monoclinic C3H9ClSi (space group #11) was studied in r2SCAN+D3(BJ) (remark: doubtful: two programs disagree under rVV10), where its volume equals 10.8 Å³/atom. As measured, C3H9ClSi (P21/m) has a volume of 11.72 Å³/atom (157 K, diffraction).
rosiaite (PbSb2O6) ((0001) plane strained biaxially by -1.5%) was studied in LAK, where its volume equals 14.8 Å³/atom. Measurements on unstrained PbSb2O6 (P-31m) find a volume of 14.49 Å³/atom (diffraction).
monoclinic C2 Si7 Sn1 (space group #8) ((001) plane strained biaxially by +0.8%) was studied in PBEsol, where its volume equals 17.0 Å³/atom.
Within PBEsol, cubic Ir3 Ti5 (space group #229) is found to have a volume of 14.7 Å³/atom.
rhombohedral Ga5 In2 P1 Sb6 (space group #160) (+2.4% [0001] uniaxial strain) was studied in r2SCAN, where its volume equals 29.8 Å³/atom.
Within EAM (force field), monoclinic Cu1 Ni1 (space group #5) is found to have a volume of 11.3 Å³/atom.
cubic Al1 Ba2 O6 Ta1 (space group #225) was studied in SevenNet-0 (machine-learned potential), where its volume equals 13.1 Å³/atom.
tetragonal Au3 Cu4 Si1 (space group #123) (3 GPa) was studied in PET-OMat-S (machine-learned potential), where its volume equals 14.1 Å³/atom.
Within HSE06, monoclinic Ag1 Bi1 Zn1 (space group #12) ((010) plane strained biaxially by +2.4%) is found to have a volume of 23.7 Å³/atom.
Cu3SbSe4 (space group I-42m) was studied in PBEsol, where its volume equals 22.2 Å³/atom. In the lab, Cu3SbSe4 (I-42m) shows a volume of 22.59 Å³/atom (diffraction).
Within PET-MAD-S 1.6 (machine-learned potential), hexagonal Ca1 Ge2 Rh3 (space group #191) is found to have a volume of 17.1 Å³/atom.
GeIn2Te4 (space group I-4) was studied in HSE06, where its volume equals 37.6 Å³/atom.